Computed values

Rb2Ba2Te3 in P213 by r²SCAN+rVV10 -> calculated band gap 2.90 eV
Ag2Au in Cmcm by r²SCAN+D4 -> magnetic moment 0.00 μB per atom
Ba12Ga3O4 in Im-3 by r²SCAN+rVV10 -> volume 33.4 Å³ per atom
Ga24RhB7N32 in P1 by HSE06 -> density 5.71 g/cm³
Y3NiSb3 in P3m1, elements: metals by r2SCAN (remark: another defect is cheaper) -> energy of the cheapest swap of two unlike atoms 6.30 eV
MnSiO3 (manganese metasilicate) in C2/c by HSE06 -> volume 11.8 Å³ per atom; vs experimental value: MnSiO3 (P-1): volume = 11.50 Å³/atom (diffraction)
Zn4Ti3Ge3O16 in P-1 by DD-RSH-CAM with spin-orbit coupling -> calculated band gap 5.49 eV
TaPt9Pb2 in P-3m1 by revTPSS -> formation energy -0.27 eV per atom
K2Sr8Te9(001) surface in P4/nmm by r²SCAN+rVV10 (remark: from the mean of two faces 1.8 eV apart) -> semilocal electron affinity 1.73 eV, semilocal ionisation energy 3.68 eV
PbMg4Zn14Sn3Te2O32 in C2 by r2SCAN -> formation energy -1.77 eV per atom
Rb4AsBr3(20-1) surface in P21 by r²SCAN+rVV10 -> surface energy 0.19 J/m²
Ga2Nb3O8(001) surface in Cm by r2SCAN (remark: may be polar) -> surface energy 0.69 J/m²